Simulation summary

When 14H-CSi [P3m1] ((0001) plane strained biaxially by -1.6%) is calculated with DFT (PBEsol), the unit-cell parameter a is 3.035 angstrom, the c-axis length is 35.44 angstrom, the ρ is 3.297 g/cc, the ⟨dNN⟩ is 1.867 angstrom, the smallest first-neighbour distance of silicon is 1.866 angstrom and the largest Si–ligand distance in the first coordination shell is 1.892 angstrom. As measured, unstrained CSi (P3m1) has a = 3.08, c = 35.277 Å (diffraction). As measured, unstrained CSi (α (hexagonal), P63mc) has a density of 3.21 g/cm³.
We ran DFT (PBEsol) on CO₄Si [C2] (at a pressure of 5 GPa) and found that its unit-cell parameter a is 8.366 angstrom, its b lattice parameter is 4.908 angstrom, its c-axis length is 6.753 angstrom, its ρ is 2.495 g/cc, its ⟨dNN⟩ is 1.405 angstrom and its smallest first-neighbour distance of oxygen is 1.208 angstrom.
When β-NbRu is calculated with DFT (PBEsol), the unit-cell parameter a is 3.137 angstrom, the ρ is 10.44 g/cc and the ⟨dNN⟩ is 2.717 angstrom. When it is measured, a = 3.184 Å (diffraction).
We ran DFT (PBEsol) on WMo [Pmmm] (-4.5% biaxial strain in the (100) plane) and found that its unit-cell parameter a is 3.270 angstrom, its b lattice parameter is 4.246 angstrom, its c-axis length is 8.497 angstrom, its ρ is 15.75 g/cc, its ⟨dNN⟩ is 2.678 angstrom and its smallest first-neighbour distance of tungsten is 2.677 angstrom.
When Ag₂Li [P-3m1] is calculated with DFT (PBEsol), the unit-cell parameter a is 2.835 angstrom, the c-axis length is 6.881 angstrom, the ρ is 7.720 g/cc and the ⟨dNN⟩ is 2.760 angstrom.
When S₇SeZn₈ [P3m1] (+2% strain applied along the [0001] axis) is calculated with DFT-LDA, the unit-cell parameter a is 3.746 angstrom, the c-axis length is 25.14 angstrom, the ρ is 4.493 g/cc, the ⟨dNN⟩ is 2.308 angstrom, the smallest first-neighbour distance of selenium is 2.370 angstrom and the largest Se–ligand distance in the first coordination shell is 2.428 angstrom.
We ran rev-vdW-DF2 on 2H-Te₂W ((0001) plane strained biaxially by -4.5%) and found that its unit-cell parameter a is 3.390 angstrom, its c-axis length is 14.45 angstrom, its ρ is 10.14 g/cc, its ⟨dNN⟩ is 2.722 angstrom, its smallest first-neighbour distance of tungsten is 2.722 angstrom and its largest W–ligand distance in the first coordination shell is 2.722 angstrom. When unstrained Te2W (orthorhombic, Pmn21) is measured, the density is 9.49 g/cm³.
When Ca₂O₆TiZr [P4/mmm] (at a pressure of 4.5 GPa) is calculated with DFT (PBEsol), the unit-cell parameter a is 3.963 angstrom, the c-axis length is 7.859 angstrom, the ρ is 4.242 g/cc, the ⟨dNN⟩ is 2.090 angstrom and the average Ca-site bond length (12 nearest neighbors) is 2.796 angstrom.